ZnSnSbP [I212121, #24] / r2SCAN / r2SCAN gap without the coupling: 0.19 eV
C10H8ClN3O2Zn [P-1, #2] / r2SCAN+rVV10 / mean Bader charge (Zn): 1.30 e / mean Bader charge (C): 0.39 e / mean Bader charge (O): -1.26 e / mean Bader charge (N): -0.99 e / mean Bader charge (H): 0.12 e / mean Bader charge (Cl): -0.69 e
LiTlUTe3 [Cmcm, #63] / r2SCAN+rVV10 / largest spin moment within a sphere: 2.18 μB / best other order less best altermagnet: -18 meV per magnetic atom
ScTaIr6 [P4/mmm, #123] / r2SCAN / bulk modulus: 301 GPa
ordered Zr0.5Ti0.5Zn2 [Pmmm, #47] / r2SCAN / electrons per atom (filled shells, Zr 4d): 3.7 / band centre from the Fermi level (filled shells, Zr 4d): -1.84 eV / electrons per atom (filled shells, Ti 3d): 3.2 / band centre from the Fermi level (filled shells, Ti 3d): -1.35 eV / electrons per atom (filled shells, Zn 3d): 9.9 / band centre from the Fermi level (filled shells, Zn 3d): -7.31 eV
Ti2MnCo [P4/mmm] / r2SCAN with spin–orbit coupling / orbital moments (spins along c, Ti): -0.004 μB / orbital moments (spins along c, Co): 0.033 μB / orbital moments (spins along a, Ti): -0.005 μB / orbital moments (spins along a, Co): 0.031 μB
AgSn5 [Cmmm, #65] / r2SCAN / states at the Fermi level: 0.44 per eV per atom
Sr3Pd2Ag2Ge4 [Immm, #71] / r2SCAN / plasma frequency: 3.81 eV / rms Fermi velocity: 5.09 ×10⁵ m/s / resistivity times mean free path: 18.4 ×10⁻¹⁶ Ω m² / lowest plasma frequency: 2.03 eV / highest plasma frequency: 4.47 eV / resistivity times mean free path along best axis: 13.6 ×10⁻¹⁶ Ω m²
Y2Pd3Pt3 [Pmmm, #47] / r2SCAN / plasma frequency: 4.68 eV / rms Fermi velocity: 5.31 ×10⁵ m/s / resistivity times mean free path: 13.4 ×10⁻¹⁶ Ω m² / lowest plasma frequency: 3.97 eV / highest plasma frequency: 5.26 eV / resistivity times mean free path along best axis: 10.6 ×10⁻¹⁶ Ω m²
C14H26N4O10 [P-1, #2] / r2SCAN+rVV10 / volume: 8.1 Å³ per atom
BaAl2Si2O8 [P21/c] / r2SCAN / mean Bader basin volume (Ba): 25.6 Å³ / mean Bader basin volume (Al): 3.5 Å³ / mean Bader basin volume (Si): 2.8 Å³ / mean Bader basin volume (O): 18.3 Å³
KBiCu2Cl6 [R-3] / r2SCAN+rVV10 / computed band gap: 2.25 eV
Ni3Cu2Al [P-3m1, #164] / r2SCAN / plasma frequency: 3.75 eV / rms Fermi velocity: 3.16 ×10⁵ m/s / resistivity times mean free path: 13.6 ×10⁻¹⁶ Ω m² / lowest plasma frequency: 3.59 eV / highest plasma frequency: 4.05 eV / resistivity times mean free path along best axis: 13.0 ×10⁻¹⁶ Ω m²
MnH2Cl6 [C2/c, #15] / r2SCAN+U+rVV10 / electron effective mass: 10.00 electron masses
Cu6OF11 [P1, #1] / r2SCAN / energy above hull: 41 meV/atom / cohesive energy: 3.68 eV/atom / density: 5.01 g/cm³
Ba4Sb3 [I-43d, #220] / r2SCAN+rVV10 / interband ε2 (3 eV): 6.2 / interband ε2 (5 eV): 8.0
V12Co3Ni [Pmmm, #47] / r2SCAN / elastic constant (C11): 430 GPa / elastic constant (C12): 123 GPa / elastic constant (C13): 123 GPa / elastic constant (C22): 429 GPa / elastic constant (C23): 124 GPa / elastic constant (C33): 429 GPa
KFe(CO3)2 [R-3, #148] / r2SCAN+U / electron density of states mass: 14 m_e / effective density of conduction states at 300 K: 1.4e+21 per cm³ / distance to the next conduction band of its spin: 0.03 eV / hole mass: 4.7 m_e / hole density of states mass: 7.6 m_e / effective density of valence states at 300 K: 5.2e+20 per cm³
Sr3CaFe4O12 [P4/mmm, #123] / r2SCAN+U / magnetic moment: 0.80 μB per atom
Li6NBr3 [Fm-3m, #225] / r2SCAN / volume: 18.0 Å³ per atom; vs experiment: volume = 17.59 Å³/atom (diffraction)
Ca3Pd5Al6 [Pmmn, #59] / r2SCAN / computed band gap: 0.00 eV
BaSrZrO4 [I4mm] / r2SCAN / electron mass (in the ab plane): 0.38 m_e
LaCm3O4Br4 [Amm2, #38] / r2SCAN+rVV10 / formation energy: -3.15 eV per atom
SrAg2SiSe2S2 [C2, #5] / r2SCAN / gap slope with pressure: -33.9 meV/GPa / computed gap slope with log volume: 1.41 eV / computed least direct gap slope with log volume: 2.02 eV / hydrostatic bulk modulus: 41.7 GPa
ScZnIn [P63mc, #186] / r2SCAN / nearest neighbours (Zn–In): 2.66 Å / nearest neighbours (Sc–Zn): 2.90 Å
Ba2PtAu3In4 [P-4m2, #115] / r2SCAN / width of hyperbolic range: 0.00 eV / mean interband ε2 from 800 to 2500 nm: 40
CuPdSe4 [C2/m] / r2SCAN / electrons per atom (filled shells, Cu 3d): 9.5 / band centre from the Fermi level (filled shells, Cu 3d): -3.26 eV / electrons per atom (filled shells, Pd 4d): 8.8 / band centre from the Fermi level (filled shells, Pd 4d): -3.93 eV / electrons per atom (filled shells, Se 4p): 4.3 / band centre from the Fermi level (filled shells, Se 4p): -3.53 eV
RbAcCuO3 [C2/m, #12] / r2SCAN+U / sizes of spin moments (with spin-orbit coupling, Cu): 0.52 μB
Rb2WClF6 [P1, #1] / r2SCAN+U / formation energy: -2.77 eV per atom
Y8PTe4Se3 [R-3m, #166] / r2SCAN+rVV10 / reflectance (450 nm): 19 % / reflectance (550 nm): 30 % / reflectance (633 nm): 44 % / reflectance (650 nm): 47 %
La8Te [P-62m, #189] / r2SCAN / volume: 36.9 Å³ per atom
Rb3CaNi2F9 [P-3m1] / r2SCAN+U / energy above hull: 2 meV/atom / density: 4.39 g/cm³